DFT results

compound & space group & system & method & remark & result & experiment \\
\hline
zircon-type LuVO$_{4}$ & - & Yb$_{\mathrm{Lu}}$, 1/6 substitution & DFT-HSE06 & doubtful: a hybrid seldom loses a moment, so this one has probably kept a false state from its start; 4f levels left out; 4f moments left out & theoretical width of the largest electronic gap close to E$_{F}$ 4.477 eV; theoretical gap between the highest occupied and lowest unoccupied levels 4.477 eV; net spin magnetic moment per cell 0.000 μ_B; highest spin moment of any atom 0.000 μ_B & undoped LuVO4 (I41/amd): band gap 3.79 eV (normal-incidence reflectance maximum) \\
L12 ScRh$_{3}$ & - & (311)-oriented surface, film 3.5 angstroms in thickness & DFT-r2SCAN & - & mean NN distance 2.576 Å; slab thickness between the outermost nuclei 2.381 Å; shortest nearest-neighbor distance 2.548 Å & - \\
In2GaAlN4 & P-42m & neutral Al-on-Ga antisite, 32-atom cell, from the pure elements & DFT-PBEsol & - & ΔE$_{f}$ -1.7 eV & - \\
tetragonal FrLiHgSe$_{2}$ & I$\bar{4}$m2 & - & PET-MAD-S 1.6 (machine-learned potential) & - & G$_{H}$ 15.02 GPa; isotropic Young's modulus in the Voigt–Reuss–Hill (VRH) scheme 37.46 GPa; elastic tensor component C$_{11}$ 49.20 GPa; elastic tensor component C$_{12}$ 8.67 GPa; elastic tensor component C$_{13}$ 15.01 GPa; elastic tensor component C$_{33}$ 46.89 GPa & - \\